Computed values

1. CuAu-ordered GaP$_{0.5}$As$_{0.5}$: DFT-PBE calculated direct band gap 1.072 eV; vs observed: GaP0.5As0.5 (alloy, F-43m): smallest direct gap 2.04 eV (polycrystal, 1e+17 carriers per cm³, 300 K, electroreflectance)
2. palmierite-type Ba$_{3}$Nb$_{2}$O$_{8}$, +1.8% shear deformation between [0001] and [1-100]: WC calculated VBM–CBM gap 4.57 eV
3. DyPt2Si2 (space group P4/nmm): DFT-PBEsol maximum spin magnetic moment on a single atom 4.698 Bohr magnetons
4. cubic perovskite CsF$_{3}$Pb: PBE+D3(BJ) (remark: doubtful: it includes the strain energy of another functional's geometry) formation enthalpy -2.59 eV atom⁻¹
5. LiBe2Ge2 (space group P4/nmm): PET-MAD-S 1.6 (machine-learned potential) bulk modulus 71 GPa
6. Fe (space group #225): DFT (LDA) (remark: doubtful) density of states within about 0.2 eV of the Fermi energy 1.605 states/eV per atom, Fermi-surface average of v$_{F}$ 3.795 10⁵ m/s
7. ordered Ta$_{0.5}$Nb$_{0.5}$N (space group #8): DFT-PBE V/N 10.9 A^3/atom
8. ordered Ge$_{0.25}$Sn$_{0.75}$O$_{2}$ (space group #47): PW91 formation enthalpy -1.47 eV atom⁻¹
9. Fe$_{4}$N (space group #221): DFT-PBEsol (remark: doubtful) V/N 10.1 A^3/atom; vs observed: Fe4N (P-43m): volume 10.89 Å³/atom (diffraction)
10. C$_{3}$Ge$_{2}$Si$_{5}$ (space group #160), +3.38% shear deformation between [0001] and [1-100]: DFT-PBEsol density of states within about 0.2 eV of the Fermi energy 0.230 states/eV per atom, strain energy per atom 1.035 meV/atom, shear stress τ 0.726 GPa
11. C$_{3}$NbTa$_{2}$ (space group #187), uniaxial strain ε = -3% along [0001]: WC density of states within about 0.4 eV of the Fermi energy 0.405 states/eV per atom
12. wurtzite CdSe (space group #186), ε$_{biax}$ = +2.4% in the (0001) plane, all other strains zero: DFT-PBE ⟨d$_{NN}$⟩ 2.722 Å, minimum distance from Cd to its nearest neighbors 2.722 Å, longest center-to-vertex distance in the Cd coordination polyhedron 2.732 Å
13. Ga$_{3}$N$_{2}$P (space group #156): LAK density of states within about 0.4 eV of the Fermi energy 0.034 states/eV per atom
14. AgCrF$_{6}$Rb (space group #74): PBE+U V/N 16.7 A^3/atom
15. Cu$_{2}$PbSe$_{4}$Sr (space group #40): PET-OMAD-S (machine-learned potential) V/N 24.4 A^3/atom
16. InO$_{4}$Ta (space group #65): PBE0@PBE calculated direct band gap 5.011 eV
17. O$_{10}$SbTa$_{3}$ (space group #25), +2.4% axial strain along [001] at fixed cross-section: optB88-vdW m$_{e}$* 0.63 m0
18. Ge$_{4}$TiV (space group #22), uniaxial strain ε = -0.8% along [100]: DFT-PBE V/N 15.4 A^3/atom
19. Co$_{2}$Fe$_{3}$Pt (space group #164), constrained to the Fe$_{3}$Co$_{2}$Ni lattice: DFT-PBE density of states within about 0.2 eV of the Fermi energy 1.042 states/eV per atom, spin polarization ratio near the Fermi energy -73.15 %, maximum spin magnetic moment on a single atom 2.705 Bohr magnetons
20. CoCuHg$_{2}$ (space group #123): DFT-PBE formation enthalpy 0.38 eV atom⁻¹
21. Al$_{2}$GaInO$_{6}$ (space group #8), -1% biaxial strain parallel to (010): SevenNet-0 (machine-learned potential) strain energy per atom 1.991 meV/atom, average in-plane stress (σ$_{xx}$ + σ$_{yy}$)/2 (tensile > 0) -2.857 GPa
22. Cd$_{6}$S$_{3}$Se$_{5}$Zn$_{2}$ (space group #160): DFT-PBEsol formation enthalpy -0.48 eV atom⁻¹
23. NW (space group #139), +1.2% biaxial strain parallel to (001): DFT-PBE strain along the (001) plane normal -1.609 %
24. MnFe2CoNi8 (space group Pmm2), +2.4% uniaxial strain along [010], other dimensions held: DFT-PBE ⟨d$_{NN}$⟩ 2.490 Å, minimum distance from Co to its nearest neighbors 2.447 Å, longest center-to-vertex distance in the Co coordination polyhedron 2.587 Å